{"compound": "RuGe", "space_group": "Pnma", "experimental value": "RuGe (B20 cubic, P213): band gap = 0.15 eV (ceramic, electrical resistivity)", "method": "rev-vdW-DF2", "calculated band gap [eV]": 0.00}